Computed values

intermetallic TaRh2Al (P4/mmm), -3% [110] uniaxial strain
functional: DFT (PBEsol)
electronic DOS in a window of about ±0.2 eV centered on the Fermi energy: 0.487 states/eV per atom
⟨vF⟩: 6.120 10⁵ m/s
energy relative to the unstrained structure: 9.618 meV atom⁻¹
uniaxial tensile stress (negative in compression): -7.070 GPa

CaNi2As2 (P4/nmm), -3% biaxial strain in the (001) plane
functional: r2SCAN meta-GGA
energy relative to the unstrained structure: 14.97 meV atom⁻¹
average in-plane stress (σxx + σyy)/2 (tensile > 0): -4.788 GPa

Ba2Mg2Sb3 (barium magnesium antimonide) (C2/m), -0.5% [001] uniaxial strain
functional: DFT (PBEsol)
remark: doubtful: the gap is so narrow that the bands may be inverted
hole effective mass (harmonic mean over directions): 0.372 m0

NaYbF3 (sodium ytterbium fluoride) (Pm-3m)
functional: r2SCAN meta-GGA
remark: doubtful: two programs disagree under PBEsol
heat of formation: -3.8 eV atom⁻¹

C6H14AuN4O12 (P-1)
functional: r2SCAN+D3(BJ)
calculated density: 2.629 g/cm3
average nearest-neighbor distance: 1.118 angstrom
unit-cell edge length a: 5.211 angstrom
b-axis lattice constant: 6.710 angstrom
cell parameter along the c axis: 10.40 angstrom
average Au-site bond length (4 nearest neighbors): 2.169 angstrom

V6AlGa (Amm2)
functional: r2SCAN meta-GGA
volume: 14 Å³/atom

CdGePSb (I212121)
functional: HSE06 hybrid DFT
calculated band gap: 0.5 eV

intermetallic Ta3VRh2 (Fmm2)
functional: r2SCAN meta-GGA
volume: 16 Å³/atom

Hg4STe3 (P-43m), +0.75% (001) biaxial strain
functional: DFT (PBEsol)
energy relative to the unstrained structure: 0.320 meV atom⁻¹
average in-plane stress (σxx + σyy)/2 (tensile > 0): 0.247 GPa

Y2ScInN (P4/mmm)
functional: DFT (PBEsol)
volume: 20 Å³/atom

intermetallic TaWCo3Cu (R3m)
functional: AM05
remark: doubtful: it includes the strain energy of another functional's geometry
heat of formation: 0.0 eV atom⁻¹

RbHgBr3 (rubidium mercury bromide) (Pm-3m)
functional: DFT (PBEsol)
volume: 34 Å³/atom

K4AuCuAsP (Cm), at 1 GPa
functional: r2SCAN meta-GGA
average electron effective mass: 0.35 m0

AlVNb2O8 (aluminum vanadium niobium oxide) (Cm), collinear AFM, moments changing sign from one (001) plane to the next
functional: TM
remark: doubtful: it includes the strain energy of another functional's geometry
ΔE with respect to the FM-initialized state: 1.28 meV per V atom

BaSrCo2O6 (barium strontium cobalt oxide) (P-6m2)
functional: DFT (PBEsol)
heat of formation: -1.9 eV atom⁻¹

BaGe2 (barium germanide) (P-3m1)
functional: PET-OMAD-S (machine-learned potential)
volume: 27 Å³/atom
lab value: BaGe2 (I41/amd): volume = 27.76 Å³/atom (diffraction)

intermetallic Cu4PdSn (C2)
functional: MACE-MPA-0 (machine-learned potential)
min. optical phonon freq. at Γ (imag. as negative): 72.38 cm^-1

intermetallic NiAgBi4 (P4/mmm), at the lattice parameters of NiAgIn4
functional: r2SCAN meta-GGA
calculated band gap: 0.0 eV

D022 NbAl3 (I4/mmm), +1% (110) biaxial strain
functional: v2-sregTM
electronic DOS in a window of about ±0.2 eV centered on the Fermi energy: 0.164 states/eV per atom
⟨vF⟩: 2.856 10⁵ m/s

Hf4NbN4 (hafnium niobium nitride) (I4/m)
functional: DFT (PBEsol)
remark: doubtful: two programs disagree under PBEsol
heat of formation: -1.7 eV atom⁻¹

Sr2FeZnO6 (strontium iron zinc oxide) (Fm-3m)
functional: DFT (PBEsol)
heat of formation: -1.9 eV atom⁻¹

In3Y4BN8 (P3m1)
functional: PBE0
calculated lowest direct bandgap: 1.745 eV

Zr6RuRh (I4/mmm), -3.6% biaxial strain in the (001) plane, other dimensions held
functional: DFT (PBEsol)
electronic DOS in a window of about ±0.2 eV centered on the Fermi energy: 0.825 states/eV per atom
energy relative to the unstrained structure: 51.46 meV atom⁻¹
average in-plane stress (σxx + σyy)/2 (tensile > 0): -12.68 GPa

TiVO4 (titanium vanadium oxide) (I-4m2), -0.75% (001) biaxial strain
functional: DFT (PBEsol)
volume: 11 Å³/atom